DFT results

Within DFT (r2SCAN), GaAlIn4As4Sb2 (No. 1) is found to have a formation energy of -0.35 eV/atom.

Within DFT (r2SCAN), Zn3LaAl2 (No. 191) is found to have a formation energy of -0.30 eV/atom.

Within HISS, wurtzite GaN ([1-100]–[11-20] shear strain: +6.75%) is found to have a calculated band gap of 4.00 eV. Experiment gives unstrained GaN (2H, P63mc) a band gap of 3.39 eV (300 K).

VHfS2Se2 (No. 10) was studied in r²SCAN+D3(BJ), where its density of states within about 0.4 eV of the Fermi level equals 0.404 states/eV per atom, its spin polarisation near the Fermi level equals 73.63 %, its highest zone-centre vibration of the computed cell equals 314.0 cm⁻¹ and its largest spin moment on one atom equals 1.310 μB.

AlAsO4 (No. 216) was studied in BLYP (remark: doubtful), where its hole mass (harmonic mean over directions) equals 1.851 m_e.

Within DFT-PBEsol, MoSi2-type Zr2Pd (I4/mmm) is found to have a density of 8.234 g/cm³, a mean distance to the nearest neighbour of 2.871 Å, a lattice constant a of 3.315 Å, a lattice constant c of 10.61 Å and a mean distance from the Zr site to its 14 nearest neighbours of 3.142 Å. When it is measured, a = 3.309, c = 10.892 Å (diffraction). When Zr2Pd (amorphous) is measured, the density is 7.85 g/cm³ (melt-spun metallic glass, nominal composition).

Within DFT (r2SCAN), Au2RhBa (No. 166) (at the lattice parameters of BaRhCu2) is found to have a mean distance to the nearest neighbour of 2.730 Å and a mean distance from the Au site to its 6 nearest neighbours of 2.707 Å.

Li2Ag2SeTe (P-6m2) was studied in PET-OMAD-S (machine-learned potential), where its formation energy equals -0.48 eV/atom.

Within LAK, CrMn2Ni (P4/mmm) (+1.5% uniaxial strain along [100]) is found to have a magnetic moment of 2.37 μB/atom.

GaCo3Mg2 (No. 166) (ε_biax = -1% in the (0001) plane) was studied in r²SCAN+rVV10, where its magnetic moment equals 0.70 μB/atom.

Within DFT (r2SCAN), IrPS (No. 198) (uniaxial [001] strain of +1.2%) is found to have a volume of 15.3 Å³/atom.

ordered Zn0.5Cd0.5S0.5Se0.5 (No. 8) was studied in vdW-DF2, where its volume equals 26.8 Å³/atom.

RhTi3 (No. 221) was studied in DFT-PBEsol, where its volume equals 15.5 Å³/atom.

NaPdPS4 (I4/mcm) was studied in DFT-PBEsol, where its static dielectric constant equals 8.6.

Within N12, FeLa3Ge (No. 99) is found to have a volume of 26.4 Å³/atom.

Within DFT (LDA), AgAuCa (No. 44) is found to have a volume of 21.2 Å³/atom.